Calculations on K$_{2}$Lu$_{3}$Zn$_{6}$Ge$_{4}$ in P$\bar{3}$m1 with DFT-r2SCAN yield an E$_{form}$ of -0.43 eV atom⁻¹.
Calculations on CaTaN$_{2}$ in R$\bar{3}$m with DFT-r2SCAN yield an E$_{form}$ of -1.42 eV atom⁻¹. In the lab, it shows a formation enthalpy of -643.7 kJ/mol (powder, high-temperature oxide melt drop solution calorimetry).
With DFT-r2SCAN, we obtain for Tl3NbO4 in P63 an E$_{form}$ of -1.71 eV atom⁻¹.
With DFT-r2SCAN, we obtain for Ta$_{2}$RePd$_{2}$ in I4/mmm an E$_{form}$ of -0.44 eV atom⁻¹.
With DFT-r2SCAN, we obtain for antiperovskite Ti$_{3}$AlN an E$_{form}$ of -1.03 eV atom⁻¹.
Calculations on Ga$_{3}$IrS$_{3}$ in Cm with r2SCAN+rVV10 yield an E$_{form}$ of -0.74 eV atom⁻¹.
With r2SCAN+rVV10, we obtain for CaGeP2S6 in P21/c an E$_{form}$ of -0.76 eV atom⁻¹.
Calculations on WO$_{3}$ in Cmcm with r2SCAN+rVV10 yield an E$_{form}$ of -2.32 eV atom⁻¹. When WO3 (P21/c) is measured, the formation enthalpy is -195.7 kcal/mol (298 K).
With r2SCAN+D4, we obtain for AgC$_{5}$N$_{6}$H$_{3}$ in P2$_{1}$/c an E$_{form}$ of 0.20 eV atom⁻¹.
With DFT-r2SCAN, we obtain for VOsSb in F$\bar{4}$3m an E$_{form}$ of -0.18 eV atom⁻¹.
With DFT-r2SCAN, we obtain for ZnTeO3 in P21/c an E$_{form}$ of -1.32 eV atom⁻¹. As measured, ZnTeO3 (amorphous) has a formation enthalpy of -689.6 kJ/mol.
Calculations on MgHg2Se2S in Cmc21 with DFT-PBE yield an E$_{form}$ of -0.57 eV atom⁻¹.
With DFT-r2SCAN, we obtain for LiBi$_{2}$VO$_{6}$ in R3 an E$_{form}$ of -1.89 eV atom⁻¹.
Calculations on double perovskite Ca$_{2}$TiSiO$_{6}$ with r2SCAN+rVV10 yield an E$_{form}$ of -3.35 eV atom⁻¹.
With DFT-r2SCAN, we obtain for CsYCdSe3 in Cmcm an E$_{form}$ of -1.61 eV atom⁻¹.
With HSE06+D3, we obtain for Hg3Se2Br2 in Pmc21 an E$_{form}$ of -0.37 eV atom⁻¹.
With r2SCAN+rVV10, we obtain for gamma-SnF$_{2}$ in P4$_{1}$2$_{1}$2 an E$_{form}$ of -2.43 eV atom⁻¹. Experimentally, SnF2 (C2/c) has a formation enthalpy of -672.1 kJ/mol (at 298 K, by solution calorimetry).
With DFT-r2SCAN, we obtain for NaAlO2 in P4/nmm an E$_{form}$ of -2.55 eV atom⁻¹. In experiments on NaAlO2 (Pna21), the formation enthalpy is -1137.3 kJ/mol (298 K).
With DFT-r2SCAN, we obtain for ZrCoGeH in P4/nmm an E$_{form}$ of -0.55 eV atom⁻¹.
Calculations on RhIrSn$_{2}$ in P$\bar{3}$m1 with DFT-r2SCAN yield an E$_{form}$ of -0.37 eV atom⁻¹.
With DFT-r2SCAN, we obtain for RuP in F$\bar{4}$3m an E$_{form}$ of -0.38 eV atom⁻¹.
With r2SCAN+rVV10, we obtain for KOCN in Ima2 an E$_{form}$ of -1.12 eV atom⁻¹.
Calculations on Li$_{19}$Cu$_{6}$Cl$_{17}$ in Cmmm with optB86b-vdW yield an E$_{form}$ of -1.61 eV atom⁻¹.
Calculations on Rb2CuF6 in I4/mmm with DFT-r2SCAN yield an E$_{form}$ of -2.21 eV atom⁻¹.